First-principles data

[PBE+D3(BJ)] SnSSe (space group P6₃mc), on the lattice of WSSe: D(EF) = 0.537 states/eV per atom
[DFT-PBE] NbTa₅C₆ (space group P6̄), at 6 GPa: volumetric strain = -2.307 %
[DFT-PBEsol] Si3GeSn2 (space group I-4m2), +2.25% shear strain between [001] and [110]: average distance from each atom to its closest neighbor = 2.506 Å, d_min(Ge–first shell) = 2.449 Å, first-shell Ge bond distance (max.) = 2.466 Å
[MEAM (force field)] C36 Co₂Ti, -2% uniaxial strain along [0001]: average volume per atom = 12.0 Å^3/atom; vs measured: unstrained Co2Ti (Fd-3m): volume 12.55 Å³/atom (diffraction)
[DFT-PBEsol] YLa (space group R3̄m), at 4 GPa: average volume per atom = 29.6 Å^3/atom
[rev-vdW-DF2] WTaS₂Se₂ (space group P6̄m2): calculated Eg = 0.00 eV
[vdW-DF-cx] W4S3Te5 (space group Pm), +1% uniaxial strain along [010]: D(E) averaged from about 0.4 eV below to about 0.4 eV above EF = 0.272 states/eV per atom
[PBE+D3(BJ)] orthorhombic SiS2 (space group Ibam), +2.4% biaxial strain in the (001) plane (remark: without LO-TO splitting): maximum zone-center phonon frequency (no LO-TO splitting) = 612 cm^-1; vs measured: unstrained SiS2 (bulk chain structure of edge-sharing tetrahedra, Ibam): highest zone-centre phonon 630 cm⁻¹ (Raman)
[DFT-PBE] SnCdSSe, sheet (remark: doubtful): calculated Eg = 0.42 eV
[rev-vdW-DF2] FeCl₂ (space group C2/m), on the lattice of CuCl2: D(E) averaged from about 0.2 eV below to about 0.2 eV above EF = 1.063 states/eV per atom, Fermi-surface average of vF = 1.014 10⁵ m/s, spin polarisation near the Fermi level = -99.99 %, maximum spin magnetic moment on a single atom = 3.504 μ_B; vs measured: unstrained FeCl2 (hexagonal, R-3m): ordered moment 4.4 μB (for Fe, neutron diffraction)
[DFT-PBE] CdCo₂Ti₂ (space group P4/mbm): maximum spin magnetic moment on a single atom = 0.000 μ_B
[GFN1-xTB (tight binding)] GeSiC2 (space group R3m): average volume per atom = 11.8 Å^3/atom
[vdW-DF-cx] h-BN (space group P63/mmc), +2% uniaxial strain along [1-100] (remark: without LO-TO splitting): maximum zone-center phonon frequency (no LO-TO splitting) = 1351 cm^-1; vs measured: unstrained BN (hexagonal, P63/mmc): highest zone-centre phonon 1370 cm⁻¹ (Lorentz oscillator parameters from literature infrared data)
[DFT-PBE] NiZrB (space group Pmmn): maximum spin magnetic moment on a single atom = 0.000 μ_B
[DFT-r2SCAN] ZrO2 (space group P42/nmc), +4.5% shear strain between [001] and [100]: calculated minimum vertical band gap = 4.673 eV; vs measured: ZrO2 (tetragonal, P42/nmc): smallest direct gap 5.87 eV (film, nanostructure, 5 nm layers in Al2O3 nanolaminate, Al2O3 absorption subtracted, optical transmission and reflection)
[DFT-PBE] Mn₄MgS₆ (space group R3̄), -3.6% biaxial strain in the (0001) plane: magnetization M = 0.02 μB per atom
[DFT (LDA)] ordered SnSSe₀.₅Te₀.₅ (space group P3m1), P3m1 order with 20% unlike pairs: D(E) averaged from about 0.4 eV below to about 0.4 eV above EF = 0.279 states/eV per atom
[PET-MAD-S 1.6 (machine-learned potential)] tetragonal Pt₂Si, +0.8% biaxial strain in the (110) plane (remark: without LO-TO splitting): maximum zone-center phonon frequency (no LO-TO splitting) = 318 cm^-1
[DFT-PBE] Na₄NBr (space group P6̄m2) (remark: without LO-TO splitting): maximum zone-center phonon frequency (no LO-TO splitting) = 288 cm^-1
[SevenNet-0 (machine-learned potential)] ordered SnSe₀.₅Te₀.₅ (space group R3̄m): C44 = 35.34 GPa, isotropic Poisson ratio (VRH) = 0.290, polycrystalline longitudinal sound velocity = 3.175 km s⁻¹, aggregate shear-wave velocity VS = 1.726 km s⁻¹, Debye temperature derived from elastic moduli = 184.1 K
[GW (G0W0 from PBEsol)] ordered Sc₀.₅Al₀.₅N (space group P3m1): calculated Eg = 4.14 eV
[SevenNet-0 (machine-learned potential)] Hf₂MgO₅ (space group Cmcm): lowest optical phonon frequency at Γ (imaginary shown as negative) = 62.33 cm^-1
[SCAN] ZrSiO₄ (space group Pmn2₁): calculated minimum vertical band gap = 3.066 eV
[revPBE] rock-salt ZrN (space group Fm-3m): C44 = 115.4 GPa, isotropic Poisson ratio (VRH) = 0.251, polycrystalline longitudinal sound velocity = 7.806 km s⁻¹, aggregate shear-wave velocity VS = 4.503 km s⁻¹, Debye temperature derived from elastic moduli = 645.5 K; vs measured: C44 138 GPa (rock salt), Poisson's ratio 0.25, Debye temperature 515 K (B1, calorimetric, computed per mole of metal atoms, not per mole of all atoms, low-temperature specific heat)